Mo7Ni in Im-3m by PBEsol => V/N 14.8 Å³ per atom
Rh$_{2}$Pd$_{3}$ in R$\bar{3}$m, No. 166, under 6 GPa by SG4 => V/N 13.8 Å³ per atom
Sn2S3Te in P3m1, -1.5% uniaxial strain along [1-100] by rMS-RPBEl => density of states within about 0.2 eV of the Fermi energy 0.254 states/eV per atom
caesium niobate (CsNbO$_{3}$) in P4mm, No. 99 by WC => formation energy -2.54 eV atom⁻¹
AgGaS2 in P3m1 by HSE06 => V/N 19.0 Å³ per atom [experimental value: AgGaS2 (I-42d): volume 21.15 Å³/atom (diffraction)]
Cd$_{4}$Zn$_{2}$S$_{3}$Te$_{3}$ in Cm, No. 8, biaxial ε$_{∥}$ = -0.5%, (001) plane by r2SCAN => V/N 27.6 Å³ per atom
AuCo$_{2}$InSn$_{4}$ in P$\bar{3}$m1, No. 164 by PBEsol => density of states within about 0.2 eV of the Fermi energy 0.574 states/eV per atom, VRH shear modulus G 42.76 GPa, polycrystalline Young's modulus (Hill) 112.1 GPa, elastic constant C$_{11}$ 151.5 GPa, elastic constant C$_{12}$ 69.45 GPa, elastic constant C$_{13}$ 70.93 GPa
K2CdSn in Cmcm by PBEsol => VRH shear modulus G 9.00 GPa, polycrystalline Young's modulus (Hill) 22.57 GPa, Poisson's ratio (Hill) 0.254, longitudinal wave velocity of the polycrystalline aggregate 2.786 km/s, transverse acoustic velocity v$_{T}$ in polycrystalline form 1.599 km/s, elastic-constant Debye temperature T$_{D}$ 159.4 K
Be$_{3}$ZnS$_{2}$Te$_{2}$ in P3m1, No. 156 by PBE0 => calculated E$_{g}$^dir 2.400 eV
C$_{8}$H$_{9}$NOS in P$\bar{1}$, No. 2, under 4.5 GPa by r2SCAN+rVV10 => hole conductivity effective mass (directional harmonic mean) 1.837 m_e
Cs3H2F in I4/mmm by r2SCAN => median energy of optical transitions 9.928 eV, structural energy difference relative to the Cmcm form 1.73 meV/atom
Ag2IrCl6 in R-3 by LDA => min. optical phonon freq. at Γ (imag. as negative) 35.32 cm⁻¹